Simulation summary

crystal	symmetry	system	measured	method	remark	result
PtNiSe4	C2/m, #12	-	-	r2SCAN+D3(BJ)	-	average DOS within approximately ±0.2 eV of the Fermi level 0.364 states/eV per atom
CrB4	Immm, #71	-	-	LDA	-	calculated bandgap energy 0.00 eV
NaLiZnSnSe4	Pc	-	-	r2SCAN	-	average distance from the Sn site to its 4 nearest neighbors 2.546 Å
Ba3Sr3AsP2Br3	Cm, #8	-	-	PBEsol+D3(BJ)	doubtful	effective mass of electrons 0.41 m_0
SrO3	Aea2, #41	+3% shear strain between [100] and [010]	-	PBEsol	without LO-TO splitting	ω_max(Γ) 917 cm^-1
anticotunnite Li2O	-	-	-	WC	-	calculated direct band gap 5.734 eV
Ta5Rh	P4/mmm, #123	-	-	LDA	-	atomic volume 16.5 Å³ per atom
KBaSb	F-43m	-	-	TASK	doubtful	hole eff. mass (directional harmonic avg.) 1.390 m_0
BaPdSiGe2	I4mm, #107	+3% biaxial strain in the (100) plane	-	PBEsol	-	average DOS within approximately ±0.2 eV of the Fermi level 0.369 states/eV per atom; strain energy 14.14 meV per atom; half-trace of the in-plane stress tensor (compression negative) 3.446 GPa
ZrWS4	P-6m2, #187	-	-	BEEF-vdW	-	E_f -1.04 eV per atom
MgZr2Rh	P4mm, #99	+1% uniaxial strain along [110]	-	r2SCAN	without LO-TO splitting	ω_max(Γ) 284 cm^-1
NaCaLaH6	P3, #143	-	-	PET-MAD-S 1.6 (machine-learned potential)	-	atomic volume 12.7 Å³ per atom
BaCaSnSb2	Cmc21	on the lattice of BaCaZnSb2	-	PBEsol	-	minimum optical phonon frequency ω_min at the Γ point (imaginary modes negative) 36.34 cm^-1
NiAgIn4	P4/mmm, #123	-	-	HSE06	-	bulk modulus 67 GPa
ordered Cd0.75Mg0.25S	Amm2, #38	-	-	PET-OMat-S (machine-learned potential)	-	atomic volume 25.4 Å³ per atom
BaCuIn3	I-4m2, #119	-	-	PBEsol	-	ρ_calc 6.947 g/cc; average nearest-neighbour interatomic distance 2.961 Å; lattice constant a 4.697 Å; unit-cell parameter c 11.82 Å; average distance from the Cu site to its 4 nearest neighbors 2.796 Å
RbTaSI2Cl2	C2, #5	-	-	PET-OMAD-S (machine-learned potential)	-	elastic-constant Debye temperature T_D 113.2 K
ordered Cd0.8Mg0.2S0.6Te0.4	R3m, #160	-	-	r2SCAN	-	atomic volume 28.5 Å³ per atom
hcp Co	P6_3/mmc, #194	-	volume = 11.07 Å³/atom (diffraction)	LDA	-	atomic volume 10.1 Å³ per atom
CdHg2Cu2Te5	R3m, #160	-	-	r2SCAN	-	minimum optical phonon frequency ω_min at the Γ point (imaginary modes negative) 15.25 cm^-1
InAl4P4Sb	R3m	+1.5% uniaxial strain along [11-20]	-	PBEsol	doubtful: the gap is so narrow that the bands may be crossed or inverted	calculated bandgap energy 0.07 eV
Tl2HgSiSe4	I-42m, #121	+2.4% shear strain between [110] and [001]	-	HSE06	-	calculated direct band gap 1.472 eV; strain energy 0.313 meV per atom; stress in shear 0.159 GPa
WZn2Ag	P4/mmm, #123	-	-	PET-MAD-S 1.6 (machine-learned potential)	-	atomic volume 15.1 Å³ per atom
TiAuZn2	P4/mmm, #123	-	-	SevenNet-0 (machine-learned potential)	-	Hill shear modulus 36.48 GPa; VRH-averaged elastic modulus E 100.2 GPa; C11 166.9 GPa; C12 118.6 GPa; C13 104.9 GPa; C33 205.3 GPa